{"formula": "α-Sn", "sg": "Fd-3m", "case": "C substituting for Sn, 1 in 32", "xc": "r²SCAN+SOC", "remark": "doubtful: it includes the strain energy of another functional's geometry", "substitution energy [eV]": 3.06}
{"formula": "Sn5GeSe6", "sg": "C2/m", "xc": "r2SCAN", "formation energy [eV per atom]": -0.36}
{"formula": "tetragonal KTlCl4", "sg": "I41/a", "case": "(001) face, film 7.5 angstroms in thickness", "xc": "HSE06", "mean distance to the nearest neighbour [Å]": 2.563, "distance between the film's outermost nuclei [Å]": 6.636, "shortest distance between two atoms [Å]": 2.426}
{"formula": "RbNa5As2", "sg": "Immm", "case": "(010) surface, 8.9 Å film", "xc": "PBEsol", "surface energy [J/m²]": 0.27}
{"formula": "hexagonal lanthanum aluminum germanide", "sg": "P63/mmc", "case": "In_Al, 1/12 substitution", "xc": "HSE06", "remark": "doubtful: it includes the strain energy of another functional's geometry", "substitution energy [eV]": 0.45}
{"formula": "In6AsSb5", "sg": "Amm2", "xc": "MACE-MPA-0 (machine-learned potential)", "remark": "doubtful: it relaxed to a cell whose proportions differ from the given one's by over 8%", "shear modulus (Hill average) [GPa]": 14.45, "Young's modulus (Hill average) [GPa]": 38.05, "Poisson's ratio (Hill average)": 0.317, "longitudinal speed of sound in a polycrystal [km/s]": 2.861, "transverse speed of sound in a polycrystal [km/s]": 1.482, "elastic Debye temperature [K]": 161.0}
{"formula": "Rb2PdH4", "sg": "P42/mnm", "xc": "PBEsol", "volume [Å³ per atom]": 20.3, "expt.": "volume 20.60 Å³/atom (diffraction)"}
{"formula": "Hf5ZrCo4", "sg": "P4/mmm", "case": "(110) surface, 6.7 Å film", "xc": "PBEsol", "density of states within about 0.2 eV of the Fermi level [states/eV per atom]": 0.757, "largest spin moment on one atom [μB]": 0.324}